How well do first-principles methods describe K2NdP2S7 (P21/c)?

Volume. Calculations give 25.07 Å³/atom with r2SCAN+rVV10. Experiment gives 25.19 Å³/atom (diffraction).